DFT results

AlB2-type TiB2 (P6/mmm), at 2.5 GPa
functional: MS2
N(E) within ~0.2 eV of E_F: 0.127 states/eV per atom

B1 PbSe, +3.6% axial strain in the [001] direction
functional: GGA-PBEsol
remark: doubtful: the gap is so narrow that the bands may be inverted
hole conductivity effective mass (directional harmonic mean): 0.103 mₑ
measured: unstrained PbSe (Fm-3m): hole mass = 0.34 m_e (weighted average)

α-GeTe (R3m, rhombohedral)
functional: GGA-PBEsol
frequency of the lowest Γ-point optical mode (negative values denote imaginary frequencies): 77.69 cm⁻¹
average κ_L at room temperature: 4.185 W m-1 K-1
κ_lat ⊥ c at room temperature: 4.494 W m-1 K-1
c-axis κ_lat at room temperature: 3.567 W m-1 K-1
mean phonon thermal conductivity κ_ph at room temperature, excluding phonon-isotope scattering: 4.276 W m-1 K-1
measured: thermal conductivity = 8 W/(m K) (rhombohedral, 300 K, total, p-type with high carrier concentration), thermal conductivity = 8 W/(m K) (300 K)

sulvanite-type Cu₃Se₄V
functional: GGA-PBEsol
remark: doubtful
static k value: 9

LuBS3 (R-3c)
functional: GGA-PBEsol
formation energy from the elements: -1.1 eV/atom

cubic Laves phase LaNi₂
functional: r²SCAN
electron-phonon coupling constant λ: 0.364
average distance an electron travels between collisions at room temperature: 4.910 nm

Li₂N₂Si (I4/mmm, tetragonal)
functional: GGA-PBEsol
static k value: 7

MoNbSi (P3m1, trigonal)
functional: GGA-PBEsol
calculated energy band gap: 0.0 eV

TiW3Al2C2 (P3m1)
functional: PET-OMat-S (machine-learned potential)
frequency of the lowest Γ-point optical mode (negative values denote imaginary frequencies): 58.14 cm⁻¹

cubic perovskite CsCdF3 (Pm-3m)
functional: r²SCAN
remark: doubtful
hole conductivity effective mass (directional harmonic mean): 1.084 mₑ

tetragonal O₃PbTi
functional: vdW-DF2
hole conductivity effective mass (directional harmonic mean): 0.509 mₑ

rutile GeO₂ (P4₂/mnm, tetragonal)
functional: r²SCAN+D3(BJ)
calculated direct gap E_g,dir: 2.425 eV
measured: band gap = 4.68 eV (rutile, 10 K, optical absorption)

C₄Hf₃Ti (Pm3̄m, cubic)
functional: GGA-PBEsol
formation energy from the elements: -1.0 eV/atom

AsBrSr₂ (R3̄m, rhombohedral)
functional: WC
elastic Debye temperature θ_D: 221.7 K

Al₂GaInP₄ (P4̄2m, tetragonal)
functional: GGA-PBEsol
remark: without LO-TO splitting
highest optical phonon frequency at Γ: 423 cm⁻¹

AuInLi₂ (F4̄3m, cubic)
functional: GGA-PBEsol
elastic modulus C44: 44.44 GPa
Poisson's ratio ν_H in the Hill approximation: 0.341

hcp Ag, +1% axial strain in the [11̄00] direction
functional: revPBE
N(E) within ~0.2 eV of E_F: 0.290 states/eV per atom
⟨v_F⟩: 13.38 10⁵ m/s
polarization-averaged intraband plasma energy: 8.902 eV
bulk resistivity × MFP, directional mean: 8.805 10⁻¹⁶ Ω m²
axial stress under uniaxial loading (tensile positive): 0.921 GPa
measured: unstrained Ag (Fm-3m): plasma energy = 9.2 eV (optical constants)

Au₂CuIn (P6̄m2, hexagonal)
functional: PET-OMAD-S (machine-learned potential)
frequency of the lowest Γ-point optical mode (negative values denote imaginary frequencies): 48.26 cm⁻¹

L10 AuCu (P4/mmm)
functional: vdW-DF-cx
cell volume per atom: 14 Å^3/atom
measured: volume = 14.39 Å³/atom (diffraction)

TaMo2 (P-3m1)
functional: r²SCAN
formation energy from the elements: -0.1 eV/atom

AgAlCuTa (P4mm, tetragonal)
functional: GGA-PBEsol
N(E) within ~0.2 eV of E_F: 0.296 states/eV per atom
⟨v_F⟩: 6.457 10⁵ m/s
VRH shear modulus G: 70.30 GPa
Hill Young's modulus E_H: 183.4 GPa
elastic modulus C11: 266.9 GPa
elastic modulus C12: 94.16 GPa

A15 IrNb₃
functional: r²SCAN
N(E) within ~0.2 eV of E_F: 0.574 states/eV per atom

GaP
functional: GGA-PBEsol
hole conductivity effective mass (directional harmonic mean): 0.207 mₑ
VRH shear modulus G: 53.54 GPa
Hill Young's modulus E_H: 132.9 GPa
elastic modulus C11: 135.5 GPa
elastic modulus C12: 60.45 GPa
measured: hole mass = 0.5 m_e (298 K), shear modulus = 55.3 GPa (isotropic average of measured elastic constants), Young's modulus = 140 GPa, C11 = 140.5 GPa (298 K), C12 = 63 GPa (zincblende)

AgMo₃ (Pm3̄m, cubic)
functional: GGA-PBE
frequency of the lowest Γ-point optical mode (negative values denote imaginary frequencies): 147.4 cm⁻¹